DFT results

| Formula | Space group | System | Functional | Remark | Result | observed |
|---|---|---|---|---|---|---|
| BaAgSeF | P4/nmm, no. 129 | +1% [100] uniaxial strain | PET-OMAD-S+D3(BJ) (machine-learned potential) | without LO-TO splitting | highest Γ-point phonon frequency 266 cm-1 | - |
| Y2AgO2 | I4/mmm, no. 139 | - | GGA-PBEsol | - | lowest Γ-point phonon frequency excluding acoustic modes (imaginary reported as negative) 71.83 cm-1 | - |
| MgCuInSn | P3m1 | - | r²SCAN | - | calculated band gap 0.00 eV | - |
| Mn2CoGe | F-43m, no. 216 | - | PBEsol+SOC | doubtful | magnetization M 0.75 μB per atom | saturation moment per atom = 0.7475 μB (polycrystal, 5 K, SQUID) |
| B2 TiRu | - | ε = -4.5% along [111], all other strain components zero | r²SCAN | - | calculated band gap 0.00 eV | unstrained TiRu (B2, Pm-3m): band gap = 0 eV (a metal, no gap) |
| CsNaPH | P3m1, no. 156 | under 1 GPa pressure | HSE | - | calculated minimum vertical band gap 2.178 eV | - |
| MgCdSSe | P3m1 | -1% biaxial strain in the (0001) plane | GGA-PBEsol | - | strain energy 1.537 meV/atom; mean biaxial stress (tension positive) -0.879 GPa | - |
| In4B2As3Sb3 | P3m1, no. 156 | - | GGA-PBEsol | - | heat of formation 0.36 eV per atom | - |
| Ba2LaAu | P4/mmm, no. 123 | - | GGA-PBEsol | without LO-TO splitting | highest Γ-point phonon frequency 90 cm-1 | - |
| Ga6Se5S | P3m1 | - | r²SCAN+D3(BJ) | - | a-axis length 3.727 angstrom; length of lattice vector c 23.96 angstrom; crystallographic density D_x 4.869 g/cm3; nearest-neighbor distance averaged over all atoms 2.428 angstrom; minimum first-shell coordination distance d_min of Se 2.447 angstrom; distance from selenium to the furthest atom in its first coordination sphere 2.448 angstrom | - |
| YZrSb2 | R-3m, no. 166 | - | GGA-PBEsol | - | heat of formation -0.92 eV per atom | - |
| YLu3Zn2In2 | I4mm, no. 107 | - | rVV10 | doubtful: it includes the strain energy of another functional's geometry | heat of formation -0.37 eV per atom | - |
| BaCuSn3 | I4mm, no. 107 | - | PET-OMat-S (machine-learned potential) | - | heat of formation -0.40 eV per atom | - |
| MgIr3 | Imm2, no. 44 | under 12 GPa pressure | PET-OMat-S (machine-learned potential) | - | lowest Γ-point phonon frequency excluding acoustic modes (imaginary reported as negative) 132.2 cm-1 | - |
| Ba3SrN4I2 | P1, no. 1 | - | rev-vdW-DF2 | doubtful: it includes the strain energy of another functional's geometry | heat of formation -1.22 eV per atom | - |
| CsRbAg2S2 | P4mm, no. 99 | - | vdW-DF2 | - | calculated minimum vertical band gap 0.621 eV | - |
| Mg3Zn5O8 | P3m1 | - | PET-MAD-S 1.6 (machine-learned potential) | - | lattice thermal conductivity at 300 K, averaged over x, y and z 31.79 W/(m·K); lattice thermal conductivity perpendicular to the c axis at 300 K 38.26 W/(m·K); c-axis lattice thermal conductivity at 300 K 18.86 W/(m·K); mean κ_lat of the monoisotopic crystal at T = 300 K 34.72 W/(m·K) | - |
| Ag4CuSi | P4/mmm, no. 123 | - | r²SCAN | - | phonon-limited in-plane resistivity ρ_ab at 300 K 10.13 μΩ·cm; ρ_ph(300 K) along c 12.20 μΩ·cm; λ_ep 0.372; electronic mean free path at T = 300 K 11.60 nm | - |
| Mg3Y6Cu2Ni | Cmmm, no. 65 | ε_biax = -0.5% in the (010) plane | GGA-PBEsol | - | electronic DOS in a window of about ±0.4 eV centered on the Fermi energy 0.847 states/eV per atom; strain energy 0.324 meV/atom; mean biaxial stress (tension positive) -0.402 GPa | - |
| MoPt5 | P2/m, no. 10 | - | r²SCAN | - | calculated band gap 0.00 eV | - |
| Ge9Si | R3m, no. 160 | - | GGA-PBEsol | doubtful: the gap is so narrow that the bands may be crossed or inverted | calculated minimum vertical band gap 0.134 eV | - |
| BiGaTeO6 | P312, no. 149 | - | GGA-PBEsol | - | lowest Γ-point phonon frequency excluding acoustic modes (imaginary reported as negative) 105.0 cm-1; relative permittivity ε_r (electronic contribution, averaged over directions) 5.215; n_avg (long-wavelength limit, mean over directions) 2.284; optical birefringence (extraordinary minus ordinary) 0.012 | - |
| Ca4AlGa3O10 | Fmm2 | - | r²SCAN | without LO-TO splitting | highest Γ-point phonon frequency 795 cm-1 | - |
| RbFeF6 | R-3m | - | GGA-PBEsol | - | K_0 15 GPa | - |
| SnGeN2 | P6_3/mmc, no. 194 | - | HSE | - | cell volume per atom 13.4 Å3/atom | - |
| ScAlF6 | Fm-3m, no. 225 | in the YAlF6 lattice | GGA-PBEsol | - | static dielectric constant 8.6 | - |
| HfZrSn2S8 | I-4m2, no. 119 | - | GGA-PBEsol | - | orientationally averaged effective hole mass (harmonic average) 0.676 m_e | - |
| Na2CaSnSTe3 | Cm | +3% biaxial strain in the (100) plane, other dimensions held | rVV10 | - | calculated minimum vertical band gap 0.827 eV | - |
| Mg2PbS3 | P-3m1, no. 164 | ε_biax = -1% in the (0001) plane | M05 | - | calculated band gap 2.38 eV | - |
| Nb4AsP3 | Pmm2, no. 25 | ε_biax = -4.5% in the (001) plane | HSE | - | calculated band gap 0.00 eV | - |
| BaNi2Si | R-3m, no. 166 | - | GGA-PBEsol | - | lowest Γ-point phonon frequency excluding acoustic modes (imaginary reported as negative) 58.16 cm-1; phonon-limited in-plane resistivity ρ_ab at 300 K 13.65 μΩ·cm; ρ_ph(300 K) along c 90.48 μΩ·cm; λ_ep 0.428; electronic mean free path at T = 300 K 5.541 nm | - |
| ScPtRh2 | P4/mmm, no. 123 | under 10 GPa pressure | HSE | - | electronic DOS in a window of about ±0.2 eV centered on the Fermi energy 0.541 states/eV per atom; average v_F 6.275 10⁵ m/s | - |